DFT results

Task: estimate the DFT (PBEsol) result for Li2CdZnP2 in R3m (-2% biaxial strain in the (0001) plane) (remark: without LO-TO splitting).
Answer: highest optical phonon frequency at Γ 393 cm-1

Q: What does MACE-MPA-0 (machine-learned potential) give for ordered Sn$_{0.5}$Ge$_{0.5}$ in F$\bar{4}$3m, cubic (at 4 GPa)?
A: The isotropic shear modulus μ (Hill approximation) is 24.45 GPa, the polycrystalline Young's modulus (Hill) is 67.30 GPa, the second-order elastic constant C$_{11}$ is 112.1 GPa, the second-order elastic constant C$_{12}$ is 79.74 GPa and the second-order elastic constant C$_{44}$ is 32.24 GPa.

Task: estimate the DFT (r2SCAN) result for RbCl (rubidium chloride) in Fm$\bar{3}$m, cubic (on the lattice of KCl).
Answer: m$_{e}$* 0.40 m_0
In experiments on unstrained RbCl (rock salt, Fm-3m), the electron mass is 1.04 m_e (polaron mass).

Q: What does DFT (r2SCAN) give for ordered Zr$_{0.25}$Ti$_{0.75}$GeSi in C2, monoclinic?
A: The enthalpy of formation is -0.44 eV per atom.

Task: estimate the DFT (PBE) result for ordered Ga$_{0.75}$Al$_{0.25}$P$_{0.25}$As$_{0.75}$ in Amm2, orthorhombic (-0.8% uniaxial strain along [010]).
Answer: m$_{e}$* 0.06 m_0

Q: What does DFT (PBE) give for ordered Mg$_{0.5}$Cd$_{0.5}$S$_{0.5}$Se$_{0.5}$ in P3m1, trigonal (+2.4% biaxial strain in the (10-10) plane, other dimensions held)?
A: The lowest zone-center optical phonon frequency (negative if imaginary) is 61.39 cm-1.

Q: What does SCAN give for Ta$_{4}$CN$_{3}$ in Pm$\bar{3}$m, cubic?
A: The enthalpy of formation is -0.84 eV per atom.

Q: What does optB88-vdW give for In$_{2}$O (indium suboxide) in Pn$\bar{3}$m, cubic?
A: The D(E) averaged from about 0.2 eV below to about 0.2 eV above E$_{F}$ is 0.642 states/eV per atom.

Task: estimate the DFT (r2SCAN) result for BiPb in R-3m.
Answer: V/N 33.9 A^3/atom

Q: What does DFT (r2SCAN) give for Cu12Sn3Sb in Pmm2 (+1.5% biaxial strain in the (001) plane, other dimensions held)?
A: The mean distance to the closest neighbouring atom is 2.633 Å, the shortest bond length from Cu to its first coordination sphere is 2.589 Å and the maximum distance from Cu to its first-shell neighbors is 3.059 Å.

Q: What does DFT (PBEsol) give for ScBi$_{2}$GaO$_{6}$ in R$\bar{3}$, rhombohedral (remark: doubtful)?
A: The m$_{e}$* is 0.53 m_0.

Q: What does LDA (VWN) give for ordered PbS$_{0.5}$Se$_{0.5}$ in R$\bar{3}$m, rhombohedral (at 0.5 GPa) (remark: doubtful: the gap is so narrow that the bands may be crossed or inverted)?
A: The calculated band gap E$_{g}$ is 0.13 eV.
In the lab, PbS0.5Se0.5 (alloy, Fm-3m) at ambient pressure shows a band gap of 0.33 eV (300 K).

Task: estimate the DFT (PBEsol) result for KLi$_{2}$BN$_{2}$ in I4/mmm, tetragonal.
Answer: one-third of the trace of the high-frequency dielectric tensor 3.620

Task: estimate the PET-MAD-S 1.6 (machine-learned potential) result for ZnCd$_{2}$F$_{2}$Br$_{4}$ in P4/mmm, tetragonal.
Answer: enthalpy of formation -1.45 eV per atom

Q: What does DFT (PBEsol) give for ordered GaP$_{0.5}$As$_{0.5}$ in Cm, monoclinic?
A: The shortest bond length from P to its first coordination sphere is 2.360 Å and the maximum distance from P to its first-shell neighbors is 2.386 Å.

Task: estimate the MACE-MPA-0 (machine-learned potential) result for Ga2AlBN2As2 in P3m1.
Answer: V/N 14.9 A^3/atom

Task: estimate the PET-MAD-S 1.6 (machine-learned potential) result for GaIn$_{2}$B$_{3}$Sb$_{6}$ in P3m1, trigonal.
Answer: V/N 24.7 A^3/atom

Task: estimate the PET-OMat-S (machine-learned potential) result for MoNb$_{2}$N$_{3}$ in P4/mmm, tetragonal.
Answer: V/N 10.8 A^3/atom

Q: What does DFT (PBEsol) give for CoAgCu$_{2}$Al$_{6}$ in P3m1, trigonal (-1.6% uniaxial strain along [0001])?
A: The average Poisson strain is 0.274 %.

Task: estimate the PET-OMAD-S (machine-learned potential) result for SnBiSbTe$_{4}$ in I$\bar{4}$m2, tetragonal (remark: without LO-TO splitting).
Answer: highest optical phonon frequency at Γ 109 cm-1

Task: estimate the MACE-MPA-0+D3(BJ) (machine-learned potential) result for HfZrTiSiO$_{8}$ in P2, monoclinic (-2% biaxial strain in the (100) plane).
Answer: elastic strain energy 6.785 meV/atom and direction-averaged in-plane stress σ$_{ip}$ (positive for tension) -4.508 GPa

Task: estimate the RPBE result for ordered Mg$_{0.5}$Zn$_{0.5}$O in R3m, rhombohedral (+2.4% biaxial strain in the (0001) plane).
Answer: V/N 13.1 A^3/atom

Task: estimate the SevenNet-l3i5 (machine-learned potential) result for Sc$_{2}$In$_{3}$AlN$_{6}$ in Pm, monoclinic (-1% uniaxial strain along [100]).
Answer: V/N 11.8 A^3/atom

Q: What does DFT (PBEsol) give for Mn$_{2}$OS in P$\bar{4}$m2, tetragonal?
A: The magnetic moment is 0.00 Bohr magnetons per atom.